First-principles data

PBEsol predicts that AuCu3-type MgPd3 (in the TiPd3 lattice) has an electron-phonon interaction constant lambda of 0.284 and an electron mean free path (EMFP) at 300 K of 12.56 nm.
PBEsol predicts that LiIn (No. 221) (remark: doubtful) has an electron-phonon interaction constant lambda of 0.617.
r2SCAN gives Pt (Fm-3m) an electron-phonon interaction constant lambda of 0.693 and an electron mean free path (EMFP) at 300 K of 5.085 nm. In the lab, it shows an electron–phonon coupling constant of 0.6 (empirical, from tunnelling, Tc and specific heat).
PBEsol predicts that fluorite-type AuIn2 (under an applied pressure of 8 GPa) has an electron-phonon interaction constant lambda of 0.295 and an electron mean free path (EMFP) at 300 K of 21.74 nm.
r2SCAN gives rock salt LaSe an electron-phonon interaction constant lambda of 0.459 and an electron mean free path (EMFP) at 300 K of 5.439 nm. When it is measured, the electron–phonon coupling constant is 0.42 (by McMillan's formula, quoted in Table S2 with specific-heat data).
r2SCAN gives rock-salt ScS (Fm-3m) (at 2 GPa) an electron-phonon interaction constant lambda of 0.922 and an electron mean free path (EMFP) at 300 K of 2.710 nm. Measurements on ScS (rocksalt, Fm-3m) at ambient pressure find an electron–phonon coupling constant of 0.61 (ceramic, by McMillan's formula, specific heat with McMillan formula).
PBEsol predicts that Zr3HfN4 (No. 65) (in the Zr3TiN4 lattice) has an electron-phonon interaction constant lambda of 0.636 and an electron mean free path (EMFP) at 300 K of 6.854 nm.
r2SCAN gives K (No. 229) an electron-phonon interaction constant lambda of 0.099 and an electron mean free path (EMFP) at 300 K of 67.78 nm. Experimentally, K (Im-3m) has an electron–phonon coupling constant of 0.11 (point-contact (transport-like) lambda, free-electron model, point-contact spectroscopy).
r2SCAN gives CsCl-type PdCu an electron-phonon interaction constant lambda of 0.097 and an electron mean free path (EMFP) at 300 K of 34.83 nm.
r2SCAN predicts that Ag (No. 225) has an electron-phonon interaction constant lambda of 0.139 and an electron mean free path (EMFP) at 300 K of 49.50 nm. Experimentally, Ag (Fm-3m) has an electron–phonon coupling constant of 0.11 (tunnelling).
r2SCAN predicts that B1 ScSb has an electron-phonon interaction constant lambda of 0.092 and an electron mean free path (EMFP) at 300 K of 31.12 nm.
PBEsol gives β′-CuZn an electron-phonon interaction constant lambda of 0.319 and an electron mean free path (EMFP) at 300 K of 16.53 nm.